DFT results

## AlIr4Sr2Ge3 (space group P-4m2)
DFT (r2SCAN) results
bulk modulus: 134 GPa

## BiAg2Pd2 (space group C2/m)
DFT (r2SCAN) results
heat of formation: -0.1 eV atom⁻¹

## Dy2AuAl6Si4 (space group R-3m)
DFT (r2SCAN) results
volume-normalised absorption cross-section of a small spherical particle in water over 400–700 nm: 12 μm²/μm³
volume-normalised absorption cross-section of a small spherical particle in water over 700–1350 nm: 6.2 μm²/μm³

## Nb2CeRb3O8 (space group P-3m1)
hybrid DFT (HSE06) results
calculated energy band gap: 3.5 eV

## SnNi12Hf3 (space group P4/mmm)
DFT (r2SCAN) results
volume per atom: 13 Å3/atom

## Pd5PtAg4 (space group P4/mmm)
DFT (r2SCAN) results
CIE 1976 lightness: 82
CIELAB a*: 1
CIELAB b*: 6
chroma in the CIE L*a*b* colour space: 6

## ScMnFeB2 (space group I-4m2)
DFT (r2SCAN) results
ωp: 3.47 eV
rms electron group velocity at EF: 3.67 ×10⁵ m/s
bulk resistivity × electron mean free path: 15.6 ×10⁻¹⁶ Ω m²
lowest Drude plasma frequency: 1.39 eV
Drude plasma energy (maximum over directions): 4.14 eV
ρ × λ (best axis): 11.2 ×10⁻¹⁶ Ω m²

## ThMnCsS3 (space group Cmcm)
r²SCAN+rVV10 results
ωp: 1.28 eV
rms electron group velocity at EF: 2.96 ×10⁵ m/s
bulk resistivity × electron mean free path: 98.8 ×10⁻¹⁶ Ω m²
lowest Drude plasma frequency: 0.25 eV
Drude plasma energy (maximum over directions): 1.98 eV
ρ × λ (best axis): 46.7 ×10⁻¹⁶ Ω m²

## KSb2O8P (space group C2/c)
DFT (r2SCAN) results
dNN(P–O): 1.52 Å
dNN(Sb–O): 1.93 Å
dNN(K–O): 2.80 Å

## ZrOS (space group P213)
DFT (r2SCAN) results
G: 58.3 GPa
Young's modulus of elasticity: 154 GPa
Poisson coefficient: 0.32
mass density: 4.94 g cm⁻³
B: 143 GPa
A^U: 0.01
measured: density 4.87 g/cm³ (cubic)

## FeY3B7 (space group Cmcm)
DFT (r2SCAN) results
volume per atom: 11 Å3/atom
measured: volume 11.59 Å³/atom (diffraction)

## Ac2HgO2S2 (space group P-3m1)
r²SCAN+rVV10 results
O 2p orbital occupancy per atom: 4.7
barycentre of the filled part of the O 2p band referenced to the valence band edge Ev: -1.84 eV
S 3p orbital occupancy per atom: 4.8
barycentre of the filled part of the S 3p band referenced to the valence band edge Ev: -1.39 eV

## CaRh6In5 (space group Cmmm)
DFT (r2SCAN) results
volume-normalised absorption cross-section of a small spherical particle in water over 400–700 nm: 18 μm²/μm³
volume-normalised absorption cross-section of a small spherical particle in water over 700–1350 nm: 6.0 μm²/μm³

## SnIr8La3 (space group R3m)
DFT (r2SCAN) results
R(450 nm): 55 %
R(550 nm): 63 %
R(633 nm): 67 %
R(650 nm): 68 %

## Sn4InBa (space group Immm), 119Sn nuclear gamma resonance (NGR) spectrum
DFT (r2SCAN) results
δIS (Sn, rel. to CaSnO3 or SnO2): 2.34 mm/s
ΔEQ(Sn): -0.86 mm/s
Vzz(Sn): 9.36 ×10²¹ V/m²
Sn quadrupolar asymmetry parameter ηQ: 0.83

## Hf4MoIn3 (space group P4/mmm)
DFT (r2SCAN) results
mean net atomic charge of Hf from Bader analysis: 0.95 e
mean net atomic charge of Mo from Bader analysis: -1.21 e
mean net atomic charge of In from Bader analysis: -0.87 e

## MgZrAu (space group P63/mmc)
DFT (r2SCAN) results
ε1 at 633 nm: 3.1
imaginary part of the dielectric constant at a wavelength of 633 nm: 21

## Eu2H3I (space group P-3m1)
r²SCAN shifted to the HSE06 gap results
calculated absorption onset relative to the band gap: 0.39 eV
direct-transition absorption onset at α = 10 × 10⁴ cm⁻¹: 2.22 eV
direct absorption coefficient at 589 nm: 6.9 per μm
ideal solar cell efficiency for a 0.5 μm thick absorber with direct absorption only: 20.0 %

## Ni12Ge3Sb (space group P4/mmm), 121Sb nuclear gamma resonance (NGR) spectrum
DFT (r2SCAN) results
Sb IS vs. InSb: 2.87 mm/s
Sb quadrupole coupling constant: -1.54 mm/s
Vzz(Sb): 3.51 ×10²¹ V/m²
Sb quadrupolar asymmetry parameter ηQ: 0.00

## PbKCsF6 (space group P312)
r²SCAN shifted to the HSE06 gap results
static index of refraction (electronic only): 1.42
ε∞: 2.01
refractive index n (λ = 589 nm): 1.43
Δn (long-wavelength limit): 0.011
birefringence at 589 nm: 0.012
Abbe value: 51

## CaCo4Ge6 (space group I-42m)
DFT (r2SCAN) results
volume-normalised absorption cross-section of a small spherical particle in water over 400–700 nm: 9.0 μm²/μm³
volume-normalised absorption cross-section of a small spherical particle in water over 700–1350 nm: 2.7 μm²/μm³

## PaCoTlS3 (space group Cmcm)
DFT (r2SCAN) results
μ0M: 0.083 T
spin polarization at EF: -100 %

## Zn3Fr2F8 (space group C2/m)
DFT (r2SCAN) results
electron effective mass m*: 0.44 m_e

## Al4PdGe (space group I41/amd)
DFT (r2SCAN) results
volume per atom: 18 Å3/atom